DFT results

cubic Li₃Sb (Fm-3m), at 3 GPa
functional: DFT (LDA)
calculated band gap: 0.8 eV
measured: Li3Sb (β, Fm-3m) at ambient pressure: band gap 1.25 eV

zinc-blende ZnS
functional: GW (G0W0 from PBE)
calculated smallest direct gap: 3.387 eV
measured: band gap 3.6 eV (β, 0 K)

hexagonal WSiC₂ (P6₃mc)
functional: DFT-PBEsol
bulk modulus: 235 GPa

trigonal ScCuS₂ (P3m1)
functional: DFT-PBEsol
volume: 18 Å³/atom
measured: volume 18.40 Å³/atom (diffraction)

trigonal InAl₂N₃ (P3m1), -1.5% biaxial strain in the (0001) plane
functional: DFT-PBEsol
strain normal to the (0001) plane: 0.702 %

tetragonal InAl₂BN₄ (P-42m)
functional: GLLB-SC
hole mass (harmonic mean over directions): 0.569 m_e

AlB2-type NbB2 (P6/mmm)
functional: DFT-PBEsol
remark: doubtful
phonon-limited resistivity at 300 K: 9 μΩ cm
measured: resistivity 12 μΩ cm (295 K, handbook value)

cubic AgCd (Pm-3m)
functional: PET-OMAD-S (machine-learned potential)
volume: 18 Å³/atom
measured: volume 18.46 Å³/atom (diffraction)